## CoRu (Cmcm)
DFT (PBEsol) results
cell volume per atom: 11.7 Å³/atom

## Pd2SnGe (Pmn21), -2% uniaxial strain along [100]
PET-OMat-S (machine-learned potential) results
cell volume per atom: 18.2 Å³/atom

## cinnabar (HgS) (P3221)
r2SCAN+rVV10 results
cell volume per atom: 24.0 Å³/atom
measured: volume 23.55 Å³/atom (diffraction)

## Mg4O13V6 (C2)
PBE+U results
cell volume per atom: 10.8 Å³/atom

## NbW2 (I4/mmm)
DFT (PBE) results
cell volume per atom: 16.7 Å³/atom

## Cd3SeTe2 (P-3m1)
MACE-MPA-0 (machine-learned potential) results
cell volume per atom: 27.2 Å³/atom

## ordered W0.5Mo0.5Se2 (P-6m2), +0.75% biaxial strain in the (0001) plane
PET-OMAD-S+D3(BJ) (machine-learned potential) results
cell volume per atom: 19.0 Å³/atom

## Mg3S2Te (P3m1)
DFT-LDA results
cell volume per atom: 25.0 Å³/atom

## Al2N3Sc (Cm), +2.4% uniaxial strain along [100]
SevenNet-0 (machine-learned potential) results
cell volume per atom: 12.0 Å³/atom

## beta-Sn-type indium antimonide
PET-OMat-S (machine-learned potential) results
cell volume per atom: 28.3 Å³/atom
measured: InSb (F-43m): volume 33.85 Å³/atom (diffraction)

## WMo2VS8 (Pmm2), -2.25% biaxial strain in the (100) plane
PBE+D3(BJ) results
cell volume per atom: 16.4 Å³/atom

## ScTaO4 (Cmmm)
WC results
cell volume per atom: 11.8 Å³/atom